With HSE, we obtain for Sc4NiAu2Ga (R-3m) a computed energy gap of 0.00 eV.
With r²SCAN, we obtain for MgTiN2 (I-42d) a computed energy gap of 2.60 eV.
Calculations on hcp Li with GGA-PBEsol yield a mean carrier speed at the Fermi energy of 7.655 10⁵ m/s, a Hill-averaged shear modulus G_H of 5.73 GPa, a polycrystalline Young's modulus (Hill) of 15.08 GPa, a c11 of 23.23 GPa, a c12 of 13.49 GPa and a c13 of 4.46 GPa. When Li (Im-3m) is measured, the shear modulus is 4 GPa (298 K, Hill average of elastic constants measured by nanoindentation) and the Young's modulus is 11.47 GPa.
Calculations on Sr2CuO2I (R-3m) with r²SCAN yield a lowest zone-center optical phonon frequency (negative if imaginary) of 53.77 cm^-1.
With PET-OMat-S (machine-learned potential), we obtain for TaB3 (R-3m) a lowest zone-center optical phonon frequency (negative if imaginary) of 110.6 cm^-1.
With DFT-LDA, we obtain for ZrTaSnS6 (Cm) (+1% biaxial strain in the (001) plane, other dimensions held) an electronic density of states near the Fermi level (within about 0.2 eV) of 0.286 states/eV per atom.
Calculations on Sr2CaMgCl8 (Cmmm) (+1% biaxial strain in the (100) plane) with HSE yield an a-axis length of 9.091 Å, a unit cell dimension b of 9.268 Å, a c-axis length of 8.485 Å, a ρ of 2.430 g/cm³, a ⟨d_NN⟩ of 2.647 Å and a d_min(Cl–first shell) of 2.525 Å.
With GGA-PBEsol, we obtain for Sr4SSe3 (Cmmm) a lowest zone-center optical phonon frequency (negative if imaginary) of 69.84 cm^-1.
Calculations on LuZnSn (P63/mmc) with MACE-MPA-0 (machine-learned potential) yield a V/N of 21.8 Å³/atom.
Calculations on InGa3N3Sb (Cm) (+2.4% biaxial strain in the (001) plane) with GGA-PBEsol yield a V/N of 18.9 Å³/atom.
With rVV10, we obtain for C6H8O5 (P2/c) a V/N of 8.3 Å³/atom. When it is measured, the volume is 8.54 Å³/atom (203 K, diffraction).
With WC, we obtain for Ta4HfW5 (P4/mmm) an electronic density of states near the Fermi level (within about 0.2 eV) of 0.895 states/eV per atom.